DFT results

formula  space group  method  volume [Å³/atom]  experiment
GdPt2  Fd-3m  r2SCAN+rVV10  18.6  volume 18.54 Å³/atom (diffraction)
HfAu  P4/nmm  DFT-PBE  19.6  -
Ag7AsS6  P213  DFT-r2SCAN  20.7  volume 20.52 Å³/atom (diffraction)
ScCo2  Fd-3m, No. 227  vdW-DF-cx  13.1  volume 13.63 Å³/atom (diffraction)
zinc-blende GaN  -  revPBE  12.0  GaN (P63mc): volume 11.52 Å³/atom (diffraction)
YCrO4  I41/amd  rev-vdW-DF2  13.2  volume 13.17 Å³/atom (diffraction)
B20 RuGe  -  HSEsol  13.8  -
RbBa2P5O15  Pc, No. 7  BLYP  16.4  volume 14.94 Å³/atom (173 K, diffraction)